Simulation summary

Hf3Zn2Ga (space group P-3m1)
functional: r2SCAN
ρ0λ along c: 15.13 10⁻¹⁶ Ω m²

Ge7Si3 (space group R3m)
functional: optB86b-vdW
CBM effective mass: 0.21 m₀

Ge2S2SeTe (space group P3m1)
functional: rVV10
remark: without LO-TO splitting
highest-frequency Γ mode without LO–TO splitting: 336 cm⁻¹

ScNaTe2 (space group R3m)
functional: SevenNet-0 (machine-learned potential)
G_Hill: 6.31 GPa
Young's modulus (Voigt–Reuss–Hill average): 17.54 GPa
elastic stiffness constant C11: 42.25 GPa
elastic stiffness constant C12: 17.24 GPa
elastic stiffness constant C13: 16.94 GPa
elastic stiffness constant C33: 50.42 GPa

Tl3TaS4 (space group I-43m)
functional: DD-RSH-CAM
calculated minimum vertical band gap: 3.675 eV
measured: band gap 2.6 eV

SrMn2Sb2 (space group P-3m1), biaxially strained by +1% in the (0001) plane
functional: r2SCAN
remark: not the ground state; doubtful: it relaxed to a cell whose proportions differ from the given one's by over 8%
net magnetization: 1.98 Bohr magnetons per atom

corundum V2O3 (space group R-3c), -3% biaxial strain in the (10-10) plane
functional: vdW-DF-cx
net magnetization: 0.41 Bohr magnetons per atom

Nb4Mo3Pt (space group Pmmm)
functional: GAM
DOS within ~0.2 eV of EF: 0.768 states/eV per atom

KRb2ScCl6 (space group R-3)
functional: PET-OMat-S (machine-learned potential)
formation energy: -2.24 eV atom⁻¹

WNb2Al9 (space group Fmmm)
functional: r2SCAN+SOC
volume: 15.4 Å3/atom

Mg2Cu3S4Te (space group R3m), -3% uniaxial strain along [0001]
functional: PBEsol
DOS within ~0.2 eV of EF: 0.670 states/eV per atom
energy relative to the unstrained structure: 5.131 meV atom⁻¹
stress along the uniaxial loading direction (positive for tension): -2.541 GPa

ZrSn2S4Se2 (space group P3m1), uniaxial [11-20] strain of +3%, laterally clamped
functional: optB88-vdW
energy relative to the unstrained structure: 7.434 meV atom⁻¹
stress along the uniaxial loading direction (positive for tension): 3.102 GPa

Ti2TaNbCu8 (space group C2/m), (010) in-plane biaxial strain of +2%, no out-of-plane cell relaxation
functional: HSE06
DOS within ~0.4 eV of EF: 0.336 states/eV per atom
energy relative to the unstrained structure: 11.79 meV atom⁻¹
direction-averaged in-plane stress σip (positive for tension): 6.689 GPa

Ag2Ga2S3Te (space group C2), biaxially strained by +0.75% in the (010) plane
functional: HSE06
calculated minimum vertical band gap: 1.890 eV
energy relative to the unstrained structure: 0.517 meV atom⁻¹
direction-averaged in-plane stress σip (positive for tension): 0.457 GPa

Sr2Ta2O7 (space group C2/m)
functional: r2SCAN
volume: 17.8 Å3/atom
measured: Sr2Ta2O7 (Cmc21): volume 13.84 Å³/atom (diffraction)

4H-SnS2, sheared by +2.25% between the [1-100] and [0001] axes
functional: r2SCAN+D3(BJ)
energy relative to the unstrained structure: 0.350 meV atom⁻¹
shear stress: 0.214 GPa

SnGe3Se2Te2 (space group Cm)
functional: PBEsol
formation energy: -0.21 eV atom⁻¹

Cs2PbCl2At2 (space group I4/mmm), under an applied pressure of 3 GPa
functional: HSE06
lowest ω_opt(Γ) (< 0 if imaginary): 22.06 cm⁻¹

LaRu2B2 (space group Fddd)
functional: optB88-vdW
DOS within ~0.2 eV of EF: 0.439 states/eV per atom

RbPtO6Br (space group P312)
functional: SevenNet-0 (machine-learned potential)
lowest ω_opt(Γ) (< 0 if imaginary): 60.43 cm⁻¹

Li3Lu2ScPt3Si3 (space group Imm2)
functional: r2SCAN
density: 9.693 g/cm³
average distance from each atom to its closest neighbor: 2.682 Å
unit-cell parameter a: 4.436 Å
cell length b: 13.33 Å
lattice parameter c: 6.288 Å
mean radius of the first coordination shell around the silicon site: 2.804 Å

CdZnGeSe4 (space group I-4)
functional: DD-RSH-CAM
calculated minimum vertical band gap: 2.145 eV

CuPt-type InAlP2
functional: LDA
calculated band gap: 1.25 eV
measured: Al0.5In0.5P (alloy, F-43m): smallest direct gap 2.69 eV (film, 5 K)

CsBr2 (space group C2/m)
functional: PBEsol
formation energy: -1.41 eV atom⁻¹

Pd3WSe5 (space group R3)
functional: HSE06
calculated band gap: 0.00 eV

LaHfNbO6 (space group P-31c), biaxially strained by +1% in the (0001) plane
functional: HSE06
calculated minimum vertical band gap: 5.359 eV

ScAg5 (space group F-43m)
functional: LDA
DOS within ~0.2 eV of EF: 0.581 states/eV per atom

V2AlZn5 (space group C222)
functional: r2SCAN
formation energy: -0.02 eV atom⁻¹

AlN (space group F-43m), sheared by +1.2% between the [001] and [110] axes
functional: MEAM (force field)
energy relative to the unstrained structure: 0.459 meV atom⁻¹
shear stress: 1.179 GPa

NaLaTi2O6 (space group R3)
functional: SevenNet-l3i5 (machine-learned potential)
remark: without LO-TO splitting
highest-frequency Γ mode without LO–TO splitting: 784 cm⁻¹

Nb3B2 (space group P4/mbm)
functional: MACE-MPA-0 (machine-learned potential)
volume: 12.8 Å3/atom

LiCa2AgBr6 (space group R3), [1-100] axis strained uniaxially by +1.5%
functional: sX-LDA
calculated band gap: 4.40 eV